Calculated properties

At the HSE06 level, hexagonal cadmium sulfide (CdS) (space group P6<sub>3</sub>mc, no. 186) shows a κ<sub>lat</sub> (a axis, 300 K, HSE06 BTE) of 13.08 W m⁻¹ K⁻¹, a b-axis lattice thermal conductivity at 300 K (HSE06, phonon BTE) of 13.08 W m⁻¹ K⁻¹, a κ<sub>L</sub> along c at 300 K (HSE06, phonon BTE) of 11.00 W m⁻¹ K⁻¹, a Λ<sub>50</sub> at 300 K (phonon BTE, HSE06) of 143.9 nm, an orientation-averaged phonon thermal conductivity at 300 K excluding phonon-isotope scattering (BTE with the HSE06 hybrid functional) of 12.92 W m⁻¹ K⁻¹ and a 4ph share of the total scattering rate of heat-carrying phonons at 300 K (HSE06 phonon BTE) of 27.1 %. Experimentally, CdS (greenockite, P63mc) has a thermal conductivity of 14 W/(m K) (in the basal plane). Experimentally, CdS (wurtzite, P63mc) has a thermal conductivity of 0.2 W/(cm K) (along c).
At the HSE06 level, cubic aluminum antimonide shows a κ<sub>lat</sub> (a axis, 300 K, HSE06 BTE) of 60.69 W m⁻¹ K⁻¹, a b-axis lattice thermal conductivity at 300 K (HSE06, phonon BTE) of 60.69 W m⁻¹ K⁻¹, a κ<sub>L</sub> along c at 300 K (HSE06, phonon BTE) of 60.69 W m⁻¹ K⁻¹, a Λ<sub>50</sub> at 300 K (phonon BTE, HSE06) of 340.9 nm, an orientation-averaged phonon thermal conductivity at 300 K excluding phonon-isotope scattering (BTE with the HSE06 hybrid functional) of 63.96 W m⁻¹ K⁻¹ and a 4ph share of the total scattering rate of heat-carrying phonons at 300 K (HSE06 phonon BTE) of 22.6 %. As measured, it has a thermal conductivity of 57 W/(m K) (300 K, handbook value) and a thermal conductivity of 0.59 W/(cm K) (298 K).
According to HSE06, Mn(SeO3)2 (space group P21/c) (remark: without scattering by spins) has a κ<sub>lat</sub> (a axis, 300 K, HSE06 BTE) of 16.02 W m⁻¹ K⁻¹, a b-axis lattice thermal conductivity at 300 K (HSE06, phonon BTE) of 6.58 W m⁻¹ K⁻¹, a κ<sub>L</sub> along c at 300 K (HSE06, phonon BTE) of 11.82 W m⁻¹ K⁻¹, an orientation-averaged phonon thermal conductivity at 300 K excluding phonon-isotope scattering (BTE with the HSE06 hybrid functional) of 11.15 W m⁻¹ K⁻¹ and a largest eigenvalue of the κ<sub>l</sub> tensor at 300 K (HSE06 + BTE) of 16.04 W m⁻¹ K⁻¹.
At the HSE06 level, orthorhombic magnesium silicon nitride (space group Pna2<sub>1</sub>, no. 33) shows a κ<sub>lat</sub> (a axis, 300 K, HSE06 BTE) of 53.47 W m⁻¹ K⁻¹, a b-axis lattice thermal conductivity at 300 K (HSE06, phonon BTE) of 61.01 W m⁻¹ K⁻¹, a κ<sub>L</sub> along c at 300 K (HSE06, phonon BTE) of 60.48 W m⁻¹ K⁻¹, a Λ<sub>50</sub> at 300 K (phonon BTE, HSE06) of 216.7 nm, an orientation-averaged phonon thermal conductivity at 300 K excluding phonon-isotope scattering (BTE with the HSE06 hybrid functional) of 61.05 W m⁻¹ K⁻¹ and a 4ph share of the total scattering rate of heat-carrying phonons at 300 K (HSE06 phonon BTE) of 2.4 %. As measured, it has a thermal conductivity of 23 W/(m K) (polycrystal, 300 K) and a thermal conductivity of 23 W/(m K) (ceramic, 300 K).
At the HSE06 level, stannite copper cadmium tin sulfide (space group I-42m, no. 121) shows a κ<sub>lat</sub> (a axis, 300 K, HSE06 BTE) of 6.66 W m⁻¹ K⁻¹, a b-axis lattice thermal conductivity at 300 K (HSE06, phonon BTE) of 6.66 W m⁻¹ K⁻¹, a κ<sub>L</sub> along c at 300 K (HSE06, phonon BTE) of 5.76 W m⁻¹ K⁻¹, a Λ<sub>50</sub> at 300 K (phonon BTE, HSE06) of 164.0 nm, an orientation-averaged phonon thermal conductivity at 300 K excluding phonon-isotope scattering (BTE with the HSE06 hybrid functional) of 6.43 W m⁻¹ K⁻¹ and a 4ph share of the total scattering rate of heat-carrying phonons at 300 K (HSE06 phonon BTE) of 22.0 %.
At the HSE06 level, SiPN3 (space group P21) shows a κ<sub>lat</sub> (a axis, 300 K, HSE06 BTE) of 107.65 W m⁻¹ K⁻¹, a b-axis lattice thermal conductivity at 300 K (HSE06, phonon BTE) of 119.00 W m⁻¹ K⁻¹, a κ<sub>L</sub> along c at 300 K (HSE06, phonon BTE) of 112.20 W m⁻¹ K⁻¹, a Λ<sub>50</sub> at 300 K (phonon BTE, HSE06) of 291.3 nm, an orientation-averaged phonon thermal conductivity at 300 K excluding phonon-isotope scattering (BTE with the HSE06 hybrid functional) of 112.89 W m⁻¹ K⁻¹ and a 4ph share of the total scattering rate of heat-carrying phonons at 300 K (HSE06 phonon BTE) of 4.0 %.
According to HSE06, orthorhombic germanium monoxide (GeO) (space group P2<sub>1</sub>2<sub>1</sub>2<sub>1</sub>, no. 19) has a κ<sub>lat</sub> (a axis, 300 K, HSE06 BTE) of 2.71 W m⁻¹ K⁻¹, a b-axis lattice thermal conductivity at 300 K (HSE06, phonon BTE) of 2.66 W m⁻¹ K⁻¹, a κ<sub>L</sub> along c at 300 K (HSE06, phonon BTE) of 2.85 W m⁻¹ K⁻¹, a Λ<sub>50</sub> at 300 K (phonon BTE, HSE06) of 17.6 nm, an orientation-averaged phonon thermal conductivity at 300 K excluding phonon-isotope scattering (BTE with the HSE06 hybrid functional) of 2.78 W m⁻¹ K⁻¹ and a 4ph share of the total scattering rate of heat-carrying phonons at 300 K (HSE06 phonon BTE) of 5.0 %.
At the HSE06 level, PbZn2SiN4 (space group Pmn21) shows a κ<sub>lat</sub> (a axis, 300 K, HSE06 BTE) of 32.62 W m⁻¹ K⁻¹, a b-axis lattice thermal conductivity at 300 K (HSE06, phonon BTE) of 25.42 W m⁻¹ K⁻¹, a κ<sub>L</sub> along c at 300 K (HSE06, phonon BTE) of 30.64 W m⁻¹ K⁻¹, a Λ<sub>50</sub> at 300 K (phonon BTE, HSE06) of 514.1 nm, an orientation-averaged phonon thermal conductivity at 300 K excluding phonon-isotope scattering (BTE with the HSE06 hybrid functional) of 30.22 W m⁻¹ K⁻¹ and a 4ph share of the total scattering rate of heat-carrying phonons at 300 K (HSE06 phonon BTE) of 3.8 %.
At the HSE06 level, monoclinic HfNF (space group P2<sub>1</sub>/c, no. 14) shows a κ<sub>lat</sub> (a axis, 300 K, HSE06 BTE) of 2.43 W m⁻¹ K⁻¹, a b-axis lattice thermal conductivity at 300 K (HSE06, phonon BTE) of 5.08 W m⁻¹ K⁻¹, a κ<sub>L</sub> along c at 300 K (HSE06, phonon BTE) of 6.27 W m⁻¹ K⁻¹, a Λ<sub>50</sub> at 300 K (phonon BTE, HSE06) of 3.5 nm, an orientation-averaged phonon thermal conductivity at 300 K excluding phonon-isotope scattering (BTE with the HSE06 hybrid functional) of 4.63 W m⁻¹ K⁻¹ and a 4ph share of the total scattering rate of heat-carrying phonons at 300 K (HSE06 phonon BTE) of 12.6 %.
At the HSE06 level, orthorhombic CaTi<sub>2</sub>SnO<sub>6</sub> (space group Amm2, no. 38) shows a κ<sub>lat</sub> (a axis, 300 K, HSE06 BTE) of 6.35 W m⁻¹ K⁻¹, a b-axis lattice thermal conductivity at 300 K (HSE06, phonon BTE) of 5.22 W m⁻¹ K⁻¹, a κ<sub>L</sub> along c at 300 K (HSE06, phonon BTE) of 2.97 W m⁻¹ K⁻¹, a Λ<sub>50</sub> at 300 K (phonon BTE, HSE06) of 18.3 nm, an orientation-averaged phonon thermal conductivity at 300 K excluding phonon-isotope scattering (BTE with the HSE06 hybrid functional) of 4.89 W m⁻¹ K⁻¹ and a 4ph share of the total scattering rate of heat-carrying phonons at 300 K (HSE06 phonon BTE) of 6.3 %.
At the HSE06 level, rhombohedral magnesium orthotellurate (Mg<sub>3</sub>TeO<sub>6</sub>) (space group R-3, no. 148) shows a κ<sub>lat</sub> (a axis, 300 K, HSE06 BTE) of 7.53 W m⁻¹ K⁻¹, a b-axis lattice thermal conductivity at 300 K (HSE06, phonon BTE) of 7.53 W m⁻¹ K⁻¹, a κ<sub>L</sub> along c at 300 K (HSE06, phonon BTE) of 7.56 W m⁻¹ K⁻¹, a Λ<sub>50</sub> at 300 K (phonon BTE, HSE06) of 37.3 nm, an orientation-averaged phonon thermal conductivity at 300 K excluding phonon-isotope scattering (BTE with the HSE06 hybrid functional) of 7.62 W m⁻¹ K⁻¹ and a 4ph share of the total scattering rate of heat-carrying phonons at 300 K (HSE06 phonon BTE) of 5.9 %.
According to HSE06, Y4C2F (space group Imma) (remark: without scattering by electrons; metallic, and in good metals electrons carry most of the heat; the lattice part leaves out scattering by electrons, so may be too high) has a κ<sub>lat</sub> (a axis, 300 K, HSE06 BTE) of 1.66 W m⁻¹ K⁻¹, a b-axis lattice thermal conductivity at 300 K (HSE06, phonon BTE) of 1.52 W m⁻¹ K⁻¹, a κ<sub>L</sub> along c at 300 K (HSE06, phonon BTE) of 1.75 W m⁻¹ K⁻¹, an orientation-averaged phonon thermal conductivity at 300 K excluding phonon-isotope scattering (BTE with the HSE06 hybrid functional) of 1.65 W m⁻¹ K⁻¹ and a largest eigenvalue of the κ<sub>l</sub> tensor at 300 K (HSE06 + BTE) of 1.75 W m⁻¹ K⁻¹.
According to HSE06, LaSiBO<sub>5</sub> stillwellite (space group P3<sub>1</sub>, no. 144) has a κ<sub>lat</sub> (a axis, 300 K, HSE06 BTE) of 3.41 W m⁻¹ K⁻¹, a b-axis lattice thermal conductivity at 300 K (HSE06, phonon BTE) of 3.41 W m⁻¹ K⁻¹, a κ<sub>L</sub> along c at 300 K (HSE06, phonon BTE) of 5.75 W m⁻¹ K⁻¹, a Λ<sub>50</sub> at 300 K (phonon BTE, HSE06) of 43.3 nm, an orientation-averaged phonon thermal conductivity at 300 K excluding phonon-isotope scattering (BTE with the HSE06 hybrid functional) of 4.22 W m⁻¹ K⁻¹ and a 4ph share of the total scattering rate of heat-carrying phonons at 300 K (HSE06 phonon BTE) of 4.6 %.
At the HSE06 level, La2O2(O2) (space group C2/m) shows a κ<sub>lat</sub> (a axis, 300 K, HSE06 BTE) of 8.74 W m⁻¹ K⁻¹, a b-axis lattice thermal conductivity at 300 K (HSE06, phonon BTE) of 8.56 W m⁻¹ K⁻¹, a κ<sub>L</sub> along c at 300 K (HSE06, phonon BTE) of 6.12 W m⁻¹ K⁻¹, a Λ<sub>50</sub> at 300 K (phonon BTE, HSE06) of 28.4 nm, an orientation-averaged phonon thermal conductivity at 300 K excluding phonon-isotope scattering (BTE with the HSE06 hybrid functional) of 7.90 W m⁻¹ K⁻¹ and a 4ph share of the total scattering rate of heat-carrying phonons at 300 K (HSE06 phonon BTE) of 4.9 %.
At the HSE06 level, α-Ga<sub>4</sub>GeO<sub>8</sub> shows a κ<sub>lat</sub> (a axis, 300 K, HSE06 BTE) of 9.32 W m⁻¹ K⁻¹, a b-axis lattice thermal conductivity at 300 K (HSE06, phonon BTE) of 22.12 W m⁻¹ K⁻¹, a κ<sub>L</sub> along c at 300 K (HSE06, phonon BTE) of 12.62 W m⁻¹ K⁻¹, a Λ<sub>50</sub> at 300 K (phonon BTE, HSE06) of 55.9 nm, an orientation-averaged phonon thermal conductivity at 300 K excluding phonon-isotope scattering (BTE with the HSE06 hybrid functional) of 15.08 W m⁻¹ K⁻¹ and a 4ph share of the total scattering rate of heat-carrying phonons at 300 K (HSE06 phonon BTE) of 4.5 %.
At the HSE06 level, monoclinic Ca<sub>3</sub>Al<sub>2</sub>P<sub>4</sub> (space group C2/c, no. 15) shows a κ<sub>lat</sub> (a axis, 300 K, HSE06 BTE) of 2.70 W m⁻¹ K⁻¹, a b-axis lattice thermal conductivity at 300 K (HSE06, phonon BTE) of 2.69 W m⁻¹ K⁻¹, a κ<sub>L</sub> along c at 300 K (HSE06, phonon BTE) of 2.21 W m⁻¹ K⁻¹, a Λ<sub>50</sub> at 300 K (phonon BTE, HSE06) of 23.9 nm, an orientation-averaged phonon thermal conductivity at 300 K excluding phonon-isotope scattering (BTE with the HSE06 hybrid functional) of 2.54 W m⁻¹ K⁻¹ and a 4ph share of the total scattering rate of heat-carrying phonons at 300 K (HSE06 phonon BTE) of 14.9 %.
At the HSE06 level, TlBa2FeO5 (space group Cmc21) (remark: without scattering by spins) shows a κ<sub>lat</sub> (a axis, 300 K, HSE06 BTE) of 2.83 W m⁻¹ K⁻¹, a b-axis lattice thermal conductivity at 300 K (HSE06, phonon BTE) of 0.99 W m⁻¹ K⁻¹, a κ<sub>L</sub> along c at 300 K (HSE06, phonon BTE) of 1.14 W m⁻¹ K⁻¹, an orientation-averaged phonon thermal conductivity at 300 K excluding phonon-isotope scattering (BTE with the HSE06 hybrid functional) of 1.65 W m⁻¹ K⁻¹ and a largest eigenvalue of the κ<sub>l</sub> tensor at 300 K (HSE06 + BTE) of 2.83 W m⁻¹ K⁻¹.
At the HSE06 level, α-PbO2-type GeO2 (space group Pbcn) shows a κ<sub>lat</sub> (a axis, 300 K, HSE06 BTE) of 29.41 W m⁻¹ K⁻¹, a b-axis lattice thermal conductivity at 300 K (HSE06, phonon BTE) of 24.71 W m⁻¹ K⁻¹, a κ<sub>L</sub> along c at 300 K (HSE06, phonon BTE) of 30.63 W m⁻¹ K⁻¹, a Λ<sub>50</sub> at 300 K (phonon BTE, HSE06) of 73.3 nm, an orientation-averaged phonon thermal conductivity at 300 K excluding phonon-isotope scattering (BTE with the HSE06 hybrid functional) of 29.31 W m⁻¹ K⁻¹ and a 4ph share of the total scattering rate of heat-carrying phonons at 300 K (HSE06 phonon BTE) of 2.0 %. In experiments on GeO2 (P42/mnm), the thermal conductivity is 52.9 W/(m K) (film, 1100 nm, along c, 300 K, time-domain thermoreflectance).
At the HSE06 level, cubic Ca<sub>6</sub>HfO<sub>8</sub> (space group Fm-3m, no. 225) shows a κ<sub>lat</sub> (a axis, 300 K, HSE06 BTE) of 6.86 W m⁻¹ K⁻¹, a b-axis lattice thermal conductivity at 300 K (HSE06, phonon BTE) of 6.86 W m⁻¹ K⁻¹, a κ<sub>L</sub> along c at 300 K (HSE06, phonon BTE) of 6.86 W m⁻¹ K⁻¹, a Λ<sub>50</sub> at 300 K (phonon BTE, HSE06) of 47.9 nm, an orientation-averaged phonon thermal conductivity at 300 K excluding phonon-isotope scattering (BTE with the HSE06 hybrid functional) of 6.94 W m⁻¹ K⁻¹ and a 4ph share of the total scattering rate of heat-carrying phonons at 300 K (HSE06 phonon BTE) of 4.3 %.
At the HSE06 level, LiTaTeO6 (space group R3) shows a κ<sub>lat</sub> (a axis, 300 K, HSE06 BTE) of 10.76 W m⁻¹ K⁻¹, a b-axis lattice thermal conductivity at 300 K (HSE06, phonon BTE) of 10.76 W m⁻¹ K⁻¹, a κ<sub>L</sub> along c at 300 K (HSE06, phonon BTE) of 15.16 W m⁻¹ K⁻¹, a Λ<sub>50</sub> at 300 K (phonon BTE, HSE06) of 35.9 nm, an orientation-averaged phonon thermal conductivity at 300 K excluding phonon-isotope scattering (BTE with the HSE06 hybrid functional) of 12.29 W m⁻¹ K⁻¹ and a 4ph share of the total scattering rate of heat-carrying phonons at 300 K (HSE06 phonon BTE) of 7.1 %.
At the HSE06 level, chalcopyrite MgSnAs2 (space group I-42d) shows a κ<sub>lat</sub> (a axis, 300 K, HSE06 BTE) of 13.66 W m⁻¹ K⁻¹, a b-axis lattice thermal conductivity at 300 K (HSE06, phonon BTE) of 13.66 W m⁻¹ K⁻¹, a κ<sub>L</sub> along c at 300 K (HSE06, phonon BTE) of 14.54 W m⁻¹ K⁻¹, a Λ<sub>50</sub> at 300 K (phonon BTE, HSE06) of 296.7 nm, an orientation-averaged phonon thermal conductivity at 300 K excluding phonon-isotope scattering (BTE with the HSE06 hybrid functional) of 14.23 W m⁻¹ K⁻¹ and a 4ph share of the total scattering rate of heat-carrying phonons at 300 K (HSE06 phonon BTE) of 10.0 %.
At the HSE06 level, Mg4CdS5 (space group R3m) shows a κ<sub>lat</sub> (a axis, 300 K, HSE06 BTE) of 19.30 W m⁻¹ K⁻¹, a b-axis lattice thermal conductivity at 300 K (HSE06, phonon BTE) of 19.30 W m⁻¹ K⁻¹, a κ<sub>L</sub> along c at 300 K (HSE06, phonon BTE) of 5.44 W m⁻¹ K⁻¹, a Λ<sub>50</sub> at 300 K (phonon BTE, HSE06) of 42.5 nm, an orientation-averaged phonon thermal conductivity at 300 K excluding phonon-isotope scattering (BTE with the HSE06 hybrid functional) of 15.39 W m⁻¹ K⁻¹ and a 4ph share of the total scattering rate of heat-carrying phonons at 300 K (HSE06 phonon BTE) of 12.1 %.
At the HSE06 level, AgZnInTe3 (space group Cm) shows a κ<sub>lat</sub> (a axis, 300 K, HSE06 BTE) of 2.88 W m⁻¹ K⁻¹, a b-axis lattice thermal conductivity at 300 K (HSE06, phonon BTE) of 3.28 W m⁻¹ K⁻¹, a κ<sub>L</sub> along c at 300 K (HSE06, phonon BTE) of 2.63 W m⁻¹ K⁻¹, a Λ<sub>50</sub> at 300 K (phonon BTE, HSE06) of 140.0 nm, an orientation-averaged phonon thermal conductivity at 300 K excluding phonon-isotope scattering (BTE with the HSE06 hybrid functional) of 2.96 W m⁻¹ K⁻¹ and a 4ph share of the total scattering rate of heat-carrying phonons at 300 K (HSE06 phonon BTE) of 23.2 %.
According to HSE06, MgSnP2 (space group I-42d) has a κ<sub>lat</sub> (a axis, 300 K, HSE06 BTE) of 19.20 W m⁻¹ K⁻¹, a b-axis lattice thermal conductivity at 300 K (HSE06, phonon BTE) of 19.20 W m⁻¹ K⁻¹, a κ<sub>L</sub> along c at 300 K (HSE06, phonon BTE) of 22.45 W m⁻¹ K⁻¹, a Λ<sub>50</sub> at 300 K (phonon BTE, HSE06) of 263.4 nm, an orientation-averaged phonon thermal conductivity at 300 K excluding phonon-isotope scattering (BTE with the HSE06 hybrid functional) of 21.51 W m⁻¹ K⁻¹ and a 4ph share of the total scattering rate of heat-carrying phonons at 300 K (HSE06 phonon BTE) of 7.3 %.
At the HSE06 level, orthorhombic BaLu<sub>2</sub>O<sub>4</sub> (space group Cmcm, no. 63) shows a κ<sub>lat</sub> (a axis, 300 K, HSE06 BTE) of 9.27 W m⁻¹ K⁻¹, a b-axis lattice thermal conductivity at 300 K (HSE06, phonon BTE) of 5.96 W m⁻¹ K⁻¹, a κ<sub>L</sub> along c at 300 K (HSE06, phonon BTE) of 5.62 W m⁻¹ K⁻¹, a Λ<sub>50</sub> at 300 K (phonon BTE, HSE06) of 24.8 nm, an orientation-averaged phonon thermal conductivity at 300 K excluding phonon-isotope scattering (BTE with the HSE06 hybrid functional) of 6.96 W m⁻¹ K⁻¹ and a 4ph share of the total scattering rate of heat-carrying phonons at 300 K (HSE06 phonon BTE) of 7.0 %.
At the HSE06 level, orthorhombic Ba<sub>2</sub>ZnSe<sub>3</sub> (space group Pnma, no. 62) shows a κ<sub>lat</sub> (a axis, 300 K, HSE06 BTE) of 0.80 W m⁻¹ K⁻¹, a b-axis lattice thermal conductivity at 300 K (HSE06, phonon BTE) of 1.63 W m⁻¹ K⁻¹, a κ<sub>L</sub> along c at 300 K (HSE06, phonon BTE) of 0.86 W m⁻¹ K⁻¹, a Λ<sub>50</sub> at 300 K (phonon BTE, HSE06) of 14.3 nm, an orientation-averaged phonon thermal conductivity at 300 K excluding phonon-isotope scattering (BTE with the HSE06 hybrid functional) of 1.11 W m⁻¹ K⁻¹ and a 4ph share of the total scattering rate of heat-carrying phonons at 300 K (HSE06 phonon BTE) of 8.1 %.
At the HSE06 level, monoclinic MgBe<sub>2</sub>Se<sub>3</sub> (space group Cc, no. 9) shows a κ<sub>lat</sub> (a axis, 300 K, HSE06 BTE) of 20.29 W m⁻¹ K⁻¹, a b-axis lattice thermal conductivity at 300 K (HSE06, phonon BTE) of 19.39 W m⁻¹ K⁻¹, a κ<sub>L</sub> along c at 300 K (HSE06, phonon BTE) of 19.40 W m⁻¹ K⁻¹, a Λ<sub>50</sub> at 300 K (phonon BTE, HSE06) of 161.9 nm, an orientation-averaged phonon thermal conductivity at 300 K excluding phonon-isotope scattering (BTE with the HSE06 hybrid functional) of 21.87 W m⁻¹ K⁻¹ and a 4ph share of the total scattering rate of heat-carrying phonons at 300 K (HSE06 phonon BTE) of 7.0 %.
According to HSE06, tetragonal SrV<sub>4</sub>O<sub>9</sub> (space group P4/n, no. 85) (remark: without scattering by spins) has a κ<sub>lat</sub> (a axis, 300 K, HSE06 BTE) of 7.80 W m⁻¹ K⁻¹, a b-axis lattice thermal conductivity at 300 K (HSE06, phonon BTE) of 7.80 W m⁻¹ K⁻¹, a κ<sub>L</sub> along c at 300 K (HSE06, phonon BTE) of 2.87 W m⁻¹ K⁻¹, an orientation-averaged phonon thermal conductivity at 300 K excluding phonon-isotope scattering (BTE with the HSE06 hybrid functional) of 6.20 W m⁻¹ K⁻¹ and a largest eigenvalue of the κ<sub>l</sub> tensor at 300 K (HSE06 + BTE) of 7.80 W m⁻¹ K⁻¹.
According to HSE06, triclinic CuSnF<sub>6</sub> (space group P-1, no. 2) (remark: without scattering by spins) has a κ<sub>lat</sub> (a axis, 300 K, HSE06 BTE) of 3.11 W m⁻¹ K⁻¹, a b-axis lattice thermal conductivity at 300 K (HSE06, phonon BTE) of 2.44 W m⁻¹ K⁻¹, a κ<sub>L</sub> along c at 300 K (HSE06, phonon BTE) of 3.88 W m⁻¹ K⁻¹, an orientation-averaged phonon thermal conductivity at 300 K excluding phonon-isotope scattering (BTE with the HSE06 hybrid functional) of 2.97 W m⁻¹ K⁻¹ and a largest eigenvalue of the κ<sub>l</sub> tensor at 300 K (HSE06 + BTE) of 3.88 W m⁻¹ K⁻¹.
At the HSE06 level, tetragonal Ba<sub>2</sub>Cu<sub>2</sub>CoO<sub>2</sub>S<sub>2</sub> (space group I4/mmm, no. 139) (remark: without scattering by spins) shows a κ<sub>lat</sub> (a axis, 300 K, HSE06 BTE) of 2.71 W m⁻¹ K⁻¹, a b-axis lattice thermal conductivity at 300 K (HSE06, phonon BTE) of 2.71 W m⁻¹ K⁻¹, a κ<sub>L</sub> along c at 300 K (HSE06, phonon BTE) of 1.22 W m⁻¹ K⁻¹, an orientation-averaged phonon thermal conductivity at 300 K excluding phonon-isotope scattering (BTE with the HSE06 hybrid functional) of 2.22 W m⁻¹ K⁻¹ and a largest eigenvalue of the κ<sub>l</sub> tensor at 300 K (HSE06 + BTE) of 2.71 W m⁻¹ K⁻¹.
According to HSE06, Magnéli phase tetravanadium heptoxide (remark: without scattering by spins) has a κ<sub>lat</sub> (a axis, 300 K, HSE06 BTE) of 11.60 W m⁻¹ K⁻¹, a b-axis lattice thermal conductivity at 300 K (HSE06, phonon BTE) of 11.67 W m⁻¹ K⁻¹, a κ<sub>L</sub> along c at 300 K (HSE06, phonon BTE) of 12.21 W m⁻¹ K⁻¹, an orientation-averaged phonon thermal conductivity at 300 K excluding phonon-isotope scattering (BTE with the HSE06 hybrid functional) of 12.06 W m⁻¹ K⁻¹ and a largest eigenvalue of the κ<sub>l</sub> tensor at 300 K (HSE06 + BTE) of 13.84 W m⁻¹ K⁻¹.
According to HSE06, tetragonal Be<sub>2</sub>SeS (space group P-4m2, no. 115) has a κ<sub>lat</sub> (a axis, 300 K, HSE06 BTE) of 92.94 W m⁻¹ K⁻¹, a b-axis lattice thermal conductivity at 300 K (HSE06, phonon BTE) of 92.94 W m⁻¹ K⁻¹, a κ<sub>L</sub> along c at 300 K (HSE06, phonon BTE) of 66.74 W m⁻¹ K⁻¹, a Λ<sub>50</sub> at 300 K (phonon BTE, HSE06) of 223.3 nm, an orientation-averaged phonon thermal conductivity at 300 K excluding phonon-isotope scattering (BTE with the HSE06 hybrid functional) of 112.93 W m⁻¹ K⁻¹ and a 4ph share of the total scattering rate of heat-carrying phonons at 300 K (HSE06 phonon BTE) of 4.0 %.